Simulation summary

DFT-PBEsol run on IrCu₅Al₄(010) slab (C2/m, no. 12), 4.0 Å thick layer finished: computed bandgap energy = 0.0 eV
DFT-PBEsol run on Cd4ZnSe3S2 (Cm) finished: average nearest-neighbor distance around S (CN = 4) = 2.489 angstrom, average nearest-neighbor distance around Se (CN = 4) = 2.588 angstrom
PET-OMat-S (machine-learned potential) run on LiBeAs (P4/nmm), (100) surface, 7.5 Å film finished: surface energy σ = 0.6 J/m2
HSE06@PBE run on SnS₂(001) slab (Fd3̄m, no. 227), 5.2 Å thick layer finished: CBM depth below vacuum = 4.3 eV; vs observed: SnS2 (2H polytype, hexagonal layered, P-3m1): electron affinity 4.16 eV (single crystal, (001) face, 300 K, IPES and XPS secondary electron cut-off)